DFT (r2SCAN) gives Sc5Rh6Sn (space group Immm) a cell volume per atom of 16 Å^3/atom.

r²SCAN+rVV10 predicts that silver lead selenide (Ag2Pb3Se4) (space group C2/m, No. 12) has a cell volume per atom of 25 Å^3/atom.

DFT (r2SCAN) gives Mg6CuIn3 intermetallic (space group P2_1/m, No. 11) a cell volume per atom of 22 Å^3/atom.

DFT (r2SCAN) predicts that La2Pt3AgSn4 (space group P-4m2) has a cell volume per atom of 23 Å^3/atom.

DFT (r2SCAN) predicts that Ca2YAl9 (space group R-3m) has a cell volume per atom of 20 Å^3/atom.

DFT (r2SCAN) gives Li6Ir2Ga intermetallic (space group R-3m, No. 166) a cell volume per atom of 13 Å^3/atom.

DFT (r2SCAN) predicts that Zr4CoP (space group P4/mcc) has a cell volume per atom of 19 Å^3/atom.

r²SCAN+U predicts that MnCO3 (space group P2/c, No. 13) has a cell volume per atom of 11 Å^3/atom. As measured, MnCO3 (R-3c) has a volume of 10.29 Å³/atom (295 K, diffraction).

DFT (r2SCAN) gives Zr4FePd intermetallic (space group P4/mcc, No. 124) a cell volume per atom of 20 Å^3/atom.

DFT (r2SCAN) predicts that P3TeO9 (space group Cc, No. 9) has a cell volume per atom of 14 Å^3/atom.

DFT (r2SCAN) predicts that lanthanum zirconium nickel germanide (LaZrNi2Ge2) (space group P-3m1, No. 164) has a cell volume per atom of 18 Å^3/atom.

DFT (r2SCAN) gives Zr6AgIn (space group Pm-3) a cell volume per atom of 22 Å^3/atom.

DFT (r2SCAN) predicts that nickel zinc antimonide (Ni5ZnSb) (space group P4/mmm, No. 123) has a cell volume per atom of 13 Å^3/atom.

DFT (r2SCAN) predicts that Zn3Al2 (space group R-3m) has a cell volume per atom of 15 Å^3/atom.

DFT (r2SCAN) gives Sc2MgPt2 (space group P4/mbm) a cell volume per atom of 19 Å^3/atom.

DFT (r2SCAN) predicts that HfTiRh intermetallic (space group P4/nmm, No. 129) has a cell volume per atom of 17 Å^3/atom.

r²SCAN+rVV10 predicts that cesium neptunium titanium telluride (CsNpTiTe5) (space group Pmma, No. 51) has a cell volume per atom of 34 Å^3/atom.

DFT (r2SCAN) gives CdSbS2Cl (space group Pnma, No. 62) a cell volume per atom of 24 Å^3/atom. When CdSbS2Cl (Pnma) is measured, the volume is 23.80 Å³/atom (293 K, diffraction).

DFT (r2SCAN) gives lead gadolinium bismuth oxide (Pb4Gd3BiO14) (space group R-3m, No. 166) a cell volume per atom of 14 Å^3/atom.

r²SCAN+rVV10 predicts that C24H24N2O8 (space group P-1) has a cell volume per atom of 9 Å^3/atom.

DFT (r2SCAN) gives Cr2Mn intermetallic (space group I4/mmm, No. 139) a cell volume per atom of 14 Å^3/atom.

r²SCAN+rVV10 gives francium calcium bromide (Fr2CaBr4) (space group I4/mmm, No. 139) a cell volume per atom of 41 Å^3/atom.

DFT (r2SCAN) predicts that molybdenum palladium platinum nitride (Mo3PdPtN) (space group P2_13, No. 198) has a cell volume per atom of 13 Å^3/atom.

DFT (r2SCAN) gives double perovskite Sr2YIrO6 (space group P2_1/c, No. 14) a cell volume per atom of 14 Å^3/atom.

r²SCAN+rVV10 gives yttrium tin selenide (Y4SnSe2) (space group Cmcm, No. 63) a cell volume per atom of 27 Å^3/atom.

DFT (r2SCAN) gives scandium palladium silicide (Sc2PdSi3) (space group Fmmm, No. 69) a cell volume per atom of 17 Å^3/atom.

DFT (r2SCAN) predicts that LiBiCu2F8 (space group I422) has a cell volume per atom of 12 Å^3/atom.

DFT (r2SCAN) predicts that Y2Pt4GaAl3 (space group P-4m2) has a cell volume per atom of 18 Å^3/atom.

DFT (r2SCAN) predicts that yttrium copper silver germanide (Y2Cu3AgGe4) (space group P-4m2, No. 115) has a cell volume per atom of 18 Å^3/atom.

DFT (r2SCAN) predicts that Nb2VAu intermetallic (space group P4/mmm, No. 123) has a cell volume per atom of 17 Å^3/atom.

DFT (r2SCAN) predicts that ScZr2Fe intermetallic (space group Pnma, No. 62) has a cell volume per atom of 20 Å^3/atom.

DFT (r2SCAN) predicts that promethium samarium holmium nitride (PmSmHo2N4) (space group P2/m, No. 10) has a cell volume per atom of 15 Å^3/atom.